crystal; symmetry; case; functional; remark; result; experimental value
calcite-type titanium borate; -; -; PET-OMat-S (machine-learned potential); -; cell volume per atom 9.6 Å3/atom; volume 9.42 Å³/atom (diffraction)
GeSiN2O; No. 8; -0.5% (001) biaxial strain; PET-OMat-S (machine-learned potential); without LO-TO splitting; top zone-centre optical mode 969 cm-1; -
NbSSe; -; sheet; GGA-PBEsol; doubtful; work function Φ 5.87 eV; -
GeZn2O3; No. 186; -; MACE-MPA-0 (machine-learned potential); -; wavenumber of the lowest-lying optical phonon at the Brillouin zone centre (negative if imaginary) -30.25 cm-1; -
ThFeSe3; Cmcm; -; SevenNet-l3i5 (machine-learned potential); -; ΔEf -1.07 eV atom⁻¹; -
Zr2MgN3Cl; No. 123; -; PET-OMAD-S (machine-learned potential); -; ΔEf -1.57 eV atom⁻¹; -
aluminum oxide; No. 160; -0.75% uniaxial strain parallel to [11-20]; HSE06@PBE; -; calculated minimum direct energy gap 5.792 eV; unstrained Al2O3 (α, R-3c): band gap 8.8 eV (direct)
TaNbCN; P63mc; -1.6% biaxial strain in the (0001) plane; GGA-PBEsol; -; "near-Fermi-level density of states (DOS, window half-width ≈ 0.2 eV) 0.302 states/eV per atom; E_strained − E_unstrained 10.56 meV/atom; average in-plane stress (σxx + σyy)/2 (tensile > 0) -9.525 GPa"; -
La2SbO2; No. 139; -; r²SCAN; -; cell volume per atom 23.0 Å3/atom; -
NiCrAs; No. 189; -3.6% (0001) biaxial strain; GGA-PBEsol; -; total magnetic moment per atom 0.87 μB per atom; NiCrAs (P-62m): net moment 0.37 μB/atom (at 4.2 K, from magnetisation, by an Arrott plot, on a polycrystal)
Ti2NbHfSi4; No. 47; -; WC; -; near-Fermi-level density of states (DOS, window half-width ≈ 0.2 eV) 0.549 states/eV per atom; -
AgAuPt2; No. 10; -; PET-MAD-S 1.6 (machine-learned potential); -; wavenumber of the lowest-lying optical phonon at the Brillouin zone centre (negative if imaginary) 63.53 cm-1; -
Cu2PtO4; No. 88; -; PET-MAD-S 1.6 (machine-learned potential); -; "polycrystalline shear modulus in the Voigt-Reuss-Hill approximation 46.34 GPa; Hill Young's modulus EH 124.2 GPa; elastic modulus C11 246.8 GPa; elastic modulus C12 99.90 GPa; elastic modulus C13 65.02 GPa; elastic modulus C33 217.7 GPa"; -
Co2PtNi; Cmmm; -; MACE-MPA-0 (machine-learned potential); -; wavenumber of the lowest-lying optical phonon at the Brillouin zone centre (negative if imaginary) 64.32 cm-1; -
Pt3PdGe2Si2; No. 6; (001) plane strained biaxially by +2.4%, remaining dimensions unchanged; revPBE; -; near-Fermi-level density of states (DOS, window half-width ≈ 0.2 eV) 0.273 states/eV per atom; -
Bi2P2Se3; R-3m; -; GGA-PBE; -; calculated energy gap 0.00 eV; -
Pb3Ba; No. 166; +1% uniaxial strain parallel to [0001]; PET-MAD-S 1.6 (machine-learned potential); -; cell volume per atom 34.5 Å3/atom; -
TiTa2ZrSi4; No. 25; -; GGA-PBEsol; doubtful: it includes the strain energy of another functional's geometry; ΔEf -0.44 eV atom⁻¹; -
Ti3HfO8; No. 8; pressurized to 5 GPa; MACE-MPA-0 (machine-learned potential); -; cell volume per atom 12.6 Å3/atom; -
BiSb7; No. 160; -; GGA-PBE; -; "elastic modulus C44 22.00 GPa; Hill-averaged Poisson ratio 0.249; speed of sound (longitudinal, polycrystalline) 3.003 km s⁻¹; vt (polycrystal) 1.737 km s⁻¹; Debye temperature derived from elastic moduli 179.5 K"; -
HgAg2SiTe4; No. 121; -; PET-OMAD-S (machine-learned potential); -; cell volume per atom 30.8 Å3/atom; -
Cu6Ni2Pt3Co; No. 25; +1.2% (100) biaxial strain; GGA-PBEsol; -; "cell length a 2.600 Å; length of lattice vector b 12.87 Å; unit-cell parameter c 4.436 Å; density 12.79 g/cm^3; average nearest-neighbor distance 2.558 Å; d_min(Ni–first shell) 2.567 Å"; -
CoRh; No. 227; -; r²SCAN; -; "near-Fermi-level density of states (DOS, window half-width ≈ 0.4 eV) 1.012 states/eV per atom; spin polarization near the Fermi level -53.28 %; largest atomic spin magnetic moment 2.034 μB"; -
half-Heusler FeTiTe; -; -; r²SCAN; -; bulk modulus K 158 GPa; -
Mo3Ti3SiGe2; No. 189; same cell size and shape as Ti3Co3SiGe2; revPBE; -; DOS at EF 1.024 states/eV per atom; -
W2MoS9; No. 65; -; GGA-PBEsol; -; cell volume per atom 27.3 Å3/atom; -
Ti3ZrO8; No. 8; -; PW91; -; cell volume per atom 12.4 Å3/atom; -
Ga2PAs; No. 156; -; HSE06; -; calculated energy gap 1.61 eV; Ga2PAs (alloy, F-43m): band gap 2.0 eV (300 K)
CrB-type GaNd; -; -1% (010) biaxial strain; GGA-PBE; -; total magnetic moment per atom 1.86 μB per atom; -
HfVSe4; C2/m; -; GGA-PBE; doubtful: it includes the strain energy of another functional's geometry; ΔEf -1.00 eV atom⁻¹; -
Sc2H3P3O9; P63/m; +3.6% biaxial strain in the (0001) plane, other dimensions held; GGA-PBE; -; "E_strained − E_unstrained 4.153 meV/atom; average in-plane stress (σxx + σyy)/2 (tensile > 0) 1.253 GPa"; -
Bi3InGa2; No. 164; -; GGA-PBE; -; near-Fermi-level density of states (DOS, window half-width ≈ 0.2 eV) 0.497 states/eV per atom; -